First-principles data

Pd2WTi3 (space group #65) by DFT (r2SCAN) → density of states N(E) averaged over approximately E_F ± 0.2 eV 0.907 states/eV per atom
Zn2Pt (space group #139) by AM05 → density of states N(E) averaged over approximately E_F ± 0.2 eV 0.391 states/eV per atom, average electron speed at the Fermi level 6.818 10⁵ m/s
Cu3Ta (space group #221) by LAK → density of states N(E) averaged over approximately E_F ± 0.2 eV 1.355 states/eV per atom, average electron speed at the Fermi level 2.565 10⁵ m/s
SrCuP (space group P63/mmc), on the lattice of BaCuP by optB88-vdW → density of states N(E) averaged over approximately E_F ± 0.2 eV 0.118 states/eV per atom
C54 TiSi2 by HSEsol → density of states N(E) averaged over approximately E_F ± 0.2 eV 0.284 states/eV per atom
Sn3Pb7 (space group #12), ε_biax = +1% in the (001) plane by DFT (PBEsol) → density of states N(E) averaged over approximately E_F ± 0.2 eV 0.495 states/eV per atom, energy difference ΔE with respect to the unstrained lattice 1.450 meV/atom, mean biaxial stress (tension positive) 0.791 GPa
Au5Ta (space group #123) by DFT (r2SCAN) → density of states N(E) averaged over approximately E_F ± 0.2 eV 0.422 states/eV per atom, direction-averaged Drude plasma frequency 6.000 eV, in-plane Drude plasma frequency 6.450 eV, unscreened plasma frequency along c 4.979 eV, orientationally averaged ρλ figure of merit 10.89 10⁻¹⁶ Ω m², basal-plane ρλ 9.234 10⁻¹⁶ Ω m²
TiVCN (space group #109) by mBEEF → density of states N(E) averaged over approximately E_F ± 0.2 eV 0.481 states/eV per atom
Cu4NiTa (space group #216) by hybrid DFT (HSE06) → density of states N(E) averaged over approximately E_F ± 0.2 eV 0.448 states/eV per atom, VRH shear modulus G 72.81 GPa, Hill Young's modulus E_H 192.3 GPa, C11 281.8 GPa, C12 127.1 GPa, C44 69.92 GPa
TlTa3 (space group #123), pressure: 4.5 GPa by GW (G₀W₀@PBEsol) → density of states N(E) averaged over approximately E_F ± 0.2 eV 0.489 states/eV per atom, average electron speed at the Fermi level 3.944 10⁵ m/s
Ge3SSeTe4 (space group #156), keeping the Hf3SSeTe4 lattice by HISS → density of states N(E) averaged over approximately E_F ± 0.2 eV 0.535 states/eV per atom
Nb4B2SnTe (space group #187), -1.2% uniaxial strain parallel to [11-20] by DFT (PBEsol) → density of states N(E) averaged over approximately E_F ± 0.2 eV 0.426 states/eV per atom, energy difference ΔE with respect to the unstrained lattice 1.167 meV/atom, uniaxial stress (+ tensile, − compressive) -2.152 GPa
MgTaN2 (space group R-3m) by hybrid DFT (HSE06) → density of states N(E) averaged over approximately E_F ± 0.2 eV 0.213 states/eV per atom, average electron speed at the Fermi level 8.015 10⁵ m/s
Nb3TiC2N2 (space group #139) by hybrid DFT (HSE06) → density of states N(E) averaged over approximately E_F ± 0.2 eV 0.331 states/eV per atom
Cu3Ag2Ir (space group #10) by SCAN+rVV10 → density of states N(E) averaged over approximately E_F ± 0.2 eV 0.557 states/eV per atom
WAg2Cu (space group I4/mmm) by vdW-DF3-opt1 → density of states N(E) averaged over approximately E_F ± 0.2 eV 0.864 states/eV per atom, average electron speed at the Fermi level 2.783 10⁵ m/s
PdPtCa2 (space group #123) by HSE12s → density of states N(E) averaged over approximately E_F ± 0.2 eV 0.242 states/eV per atom, average electron speed at the Fermi level 7.869 10⁵ m/s, VRH shear modulus G 25.17 GPa, Hill Young's modulus E_H 66.62 GPa, C11 101.9 GPa, C12 51.11 GPa
B4AlSb3As2 (space group Imm2), +1.5% uniaxial strain along [001] by AM05 → density of states N(E) averaged over approximately E_F ± 0.2 eV 0.081 states/eV per atom
NbCdBr4 (space group C2/m) by HSE06+D3(BJ) → density of states N(E) averaged over approximately E_F ± 0.2 eV 0.519 states/eV per atom
Sc2Y2CAs2 (space group #139) by DFT (LDA) → density of states N(E) averaged over approximately E_F ± 0.2 eV 0.810 states/eV per atom
AlPt2ScCa (space group #119) by DFT (PBEsol) → density of states N(E) averaged over approximately E_F ± 0.2 eV 0.543 states/eV per atom, VRH shear modulus G 26.70 GPa, Hill Young's modulus E_H 73.75 GPa, C11 119.0 GPa, C12 89.61 GPa, C13 87.28 GPa
C11b PdZr2 by DFT (LDA) (remark: doubtful: the cell isn't fully relaxed) → density of states N(E) averaged over approximately E_F ± 0.2 eV 1.579 states/eV per atom, average electron speed at the Fermi level 2.415 10⁵ m/s
In3Pd2 (space group #164), -1.2% uniaxial strain parallel to [0001] by r2SCAN+SOC → density of states N(E) averaged over approximately E_F ± 0.2 eV 0.283 states/eV per atom, energy difference ΔE with respect to the unstrained lattice 1.178 meV/atom, uniaxial stress (+ tensile, − compressive) -1.397 GPa
InAu2Pd (space group #216) by optB86b-vdW → density of states N(E) averaged over approximately E_F ± 0.2 eV 0.331 states/eV per atom, average electron speed at the Fermi level 11.44 10⁵ m/s, energy relative to the P4/mmm phase 29.45 meV/atom
Sc2HfAg (space group P4/mmm) by DFT (PBEsol) → density of states N(E) averaged over approximately E_F ± 0.2 eV 1.026 states/eV per atom, average electron speed at the Fermi level 2.808 10⁵ m/s, VRH shear modulus G 41.62 GPa, Hill Young's modulus E_H 107.3 GPa, C11 148.8 GPa, C12 37.33 GPa
AlFe (space group #74), pressure: 2 GPa by DFT (LDA) → density of states N(E) averaged over approximately E_F ± 0.2 eV 0.709 states/eV per atom, average electron speed at the Fermi level 3.219 10⁵ m/s, spin polarization near E_F -50.73 %, max. atomic spin moment m_s 2.077 μ_B; vs experimental value: AlFe (Pm-3m) at ambient pressure: ordered moment = 0 μB (for Fe)
RuTi3CN3 (space group #160), keeping the Ti3NbCN3 lattice by optPBE-vdW → density of states N(E) averaged over approximately E_F ± 0.2 eV 0.508 states/eV per atom
Sc2HfN3 (space group Immm) by DFT (r2SCAN) → density of states N(E) averaged over approximately E_F ± 0.2 eV 0.175 states/eV per atom
ZnK3F6 (space group #2), ε_biax = +1.5% in the (001) plane by HSE03 (remark: doubtful: a missing or small moment may come from starting with too little spin, or none) → density of states N(E) averaged over approximately E_F ± 0.2 eV 0.643 states/eV per atom
TaTi2C (space group P63/mmc) by optB88-vdW → density of states N(E) averaged over approximately E_F ± 0.2 eV 0.953 states/eV per atom
AuNi2CuN (space group #123) by DFT (LDA) → density of states N(E) averaged over approximately E_F ± 0.2 eV 0.530 states/eV per atom
GaZn2AgBa (space group #44), pressure: 1 GPa by r2SCAN+SOC → density of states N(E) averaged over approximately E_F ± 0.2 eV 0.421 states/eV per atom